| crystal | symmetry | system | functional | remark | result | experiment |
|---|---|---|---|---|---|---|
| W2CSi | P-6m2 | - | DFT-r2SCAN | - | compression modulus 299 GPa | - |
| cubic BAs | F-43m | -1.2% biaxial strain in the (001) plane | GFN1-xTB (tight binding) | - | hole effective mass (harmonic mean over directions) 0.204 m_0; elastic strain energy 3.890 meV atom⁻¹; half-trace of the in-plane stress tensor (compression negative) -4.064 GPa | - |
| KTaO$_{3}$ (potassium tantalate) | Pm-3m, No. 221 | at 15 GPa | DFT-PBEsol | doubtful | lattice thermal conductivity at 300 K, averaged over x, y and z 18.75 W/(m·K); average κ$_{L}$ at 300 K (isotopically pure) 18.84 W/(m·K) | KTaO3 (Pm-3m) at ambient pressure: thermal conductivity = 13.1 W/(m K) (300 K) |
| TaW3 | Pm-3m | on the lattice of TaCo3 | EAM (force field) | without LO-TO splitting | top zone-centre optical mode 322 cm-1 | - |
| HfZrCSi | P4/mmm, No. 123 | - | DFT-PBEsol | - | elastic stiffness constant C$_{13}$ 59.26 GPa; elastic stiffness constant C$_{33}$ 356.4 GPa; elastic stiffness constant C$_{44}$ 66.34 GPa; direction-averaged Drude plasma frequency 2.962 eV; intraband plasma energy for polarisation parallel to the basal plane 3.114 eV; ħω_p,c 2.630 eV | - |
| SrCd$_{3}$O$_{4}$ | Pm-3m, No. 221 | - | DFT (LDA) | - | cell volume per atom 13.3 A^3/atom | - |
| LiInSi | F-43m | - | PET-OMAD-S (machine-learned potential) | without LO-TO splitting | top zone-centre optical mode 286 cm-1 | - |
| cristobalite-type BAsO4 | I-4 | - | PBE+D3(BJ) | - | CBM effective mass 0.70 m_0 | - |